First-principles data

According to DFT (PBE), Pb₂AsNbO₆ (No. 38) has a ΔHf of -1.69 eV/atom. At the DFT (PBE) level, Mn₂OS (No. 11) (biaxial ε∥ = -1.6%, (100) plane) shows a magnetic moment of 0.00 Bohr magnetons per atom. At the r2SCAN meta-GGA level, LuYSi₂O₇ (No. 5) shows a ΔHf of -3.54 eV/atom. At the MACE-MPA-0 (machine-learned potential) level, MoY₆O₁₂ (No. 148) shows a wavenumber of the lowest-lying optical phonon at the Brillouin zone centre (negative if imaginary) of 98.12 1/cm. According to DFT (PBE), NiCo₂Ru (No. 25) has a volume per atom of 11.7 Å3/atom. According to B3LYP, Sr2HfGeO6 (Fm-3m) has a calculated bandgap energy of 6.79 eV. According to SCAN, ordered MoSe₀.₂₅Te₁.₇₅ (No. 6) has a calculated minimum vertical band gap of 0.862 eV. According to Stillinger-Weber (force field), Zn₆SSe₅ (No. 8) has a wavenumber of the lowest-lying optical phonon at the Brillouin zone centre (negative if imaginary) of 67.06 1/cm. At the GW (G₀W₀@PBE) level, Sc₂O₂S (No. 139) (lattice fixed to that of Sc₂O₂Se) shows a calculated minimum vertical band gap of 3.712 eV. At the PET-OMat-S (machine-learned potential) level, AlGa₅N₅Sb (No. 156) (remark: doubtful: the cell is unstable against strain in DFT) shows an elastic stiffness coefficient c44 of 24.68 GPa. At the SevenNet-l3i5 (machine-learned potential) level, MnCo (P-6m2) shows a volume per atom of 10.3 Å3/atom. According to CHGNet 0.3.0 (machine-learned potential), an atomically thin sheet of ReTe₂ (remark: without LO-TO splitting) has a highest-frequency Γ mode without LO–TO splitting of 185 1/cm. According to DFT (PBE), Co₄V₂TiZrSi₄ (No. 6) has a density of electronic states g(E) within roughly 0.4 eV on either side of the Fermi level of 0.818 states/eV per atom. At the DFT (PBEsol) level, ordered In₀.₄Ga₀.₆As (No. 160) (biaxial ε∥ = +1%, (0001) plane) shows a strain energy of 1.880 meV per atom and an average in-plane stress (σxx + σyy)/2 (tensile > 0) of 1.270 GPa. At the TPSS level, Mo₂WSi₆ (No. 21) (under uniaxial strain of +1.6% in the [010] direction) shows a strain energy of 4.059 meV per atom and a tension-positive uniaxial stress of 6.057 GPa. According to r2SCAN meta-GGA, Ni2Ga4O9 (Pbam) has a magnetic moment of 0.25 Bohr magnetons per atom. According to DFT (PBE), wurtzite CdSe (P63mc) has a K0 of 45 GPa. In the lab, CdSe (P63mc) shows a bulk modulus of 53 GPa (wurtzite). According to mBJ, SnCd₃In₂O₈ (No. 8) (remark: doubtful) has a hole effective mass mh* harmonically averaged over directions of 5.186 m_e. According to rSCAN, β-H₂NiO₂ (at p = 2 GPa) has a magnetic moment of 0.40 Bohr magnetons per atom. According to PET-OMAD-S+D3(BJ) (machine-learned potential), GeSi7C8 (Pm) has a volume per atom of 10.4 Å3/atom. At the r2SCAN meta-GGA level, Ni₃Sb (No. 194) shows a volume per atom of 12.6 Å3/atom. When Ni3Sb (Pmmn) is measured, the volume is 13.02 Å³/atom (diffraction). At the DFT-LDA level, Zn₃Cd₄BeTe₈ (No. 6) (biaxial ε∥ = -2%, (100) plane) shows a hole effective mass mh* harmonically averaged over directions of 0.230 m_e, a strain energy of 6.207 meV per atom and an average in-plane stress (σxx + σyy)/2 (tensile > 0) of -1.733 GPa. According to PW91, KScSn2O6 (Amm2) has a calculated bandgap energy of 1.11 eV. At the DFT (PBE) level, Co₇Ta₄P₆ (No. 229) shows a unit-cell edge length a of 7.487 Å. According to DFT (PBE), TiCrSi4 (P2) has a maximum local spin moment of 0.000 μ_B. At the r2SCAN meta-GGA level, TlSe-type InTlSe₂ shows a volume per atom of 28.8 Å3/atom. When it is measured, the volume is 27.77 Å³/atom (diffraction). At the DFT (PBE) level, Al₃CuCo₂Ru₂ (No. 10) (+3% biaxial strain in (001), no Poisson relaxation) shows a ⟨dNN⟩ of 2.563 Å, a distance from cobalt to the closest atom in its first coordination shell of 2.547 Å and a longest Co–neighbour distance in the first coordination sphere of 2.594 Å. According to DFT-LDA, wurtzite CuI has a ΔHf of -0.38 eV/atom. Experiment gives CuI (F-43m) a formation enthalpy of -67.8 kJ/mol (298.15 K). At the AM05 level, HfSF₂ (No. 123) shows an arithmetic mean of the Voigt and Reuss shear moduli of 49.37 GPa, an E_VRH of 127.9 GPa, an elastic stiffness coefficient c11 of 259.0 GPa, an elastic stiffness coefficient c12 of 11.35 GPa and an elastic stiffness coefficient c13 of 13.67 GPa. According to PBE+D3(BJ), ordered WS₀.₂₅Se₁.₇₅ (No. 6) has a volume per atom of 19.6 Å3/atom. At the DFT (PBEsol) level, CuAu-ordered InGaP2 (P-4m2) shows a calculated bandgap energy of 0.89 eV. As measured, Ga0.5In0.5P (alloy, F-43m) has a band gap of 1.98 eV. According to DFT (PBEsol), Al₃P₂As (No. 8) has a hole effective mass mh* harmonically averaged over directions of 0.411 m_e.